1. scandium hafnium phosphide (ScHfP2) [P4/mmm, #123]: TPSS DOS near EF (about ±0.2 eV) 0.313 states/eV per atom, average vF 7.710 10⁵ m/s
2. C4H16Cl4FeN2 [P21/c, #14], at 2 GPa: SevenNet-l3i5+D3(BJ) (machine-learned potential) cell volume per atom 9.6 Å³/atom [experimental value: C4H16Cl4FeN2 (P21/c) at ambient pressure: volume = 11.92 Å³/atom (173 K, diffraction)]